Cu2 In1 Sc1 (Immm); r2SCAN meta-GGA; mean atomic volume: 16.1 Å³/atom [experiment: Cu2 In1 Sc1 (Fm-3m): volume 16.09 Å³/atom (diffraction)]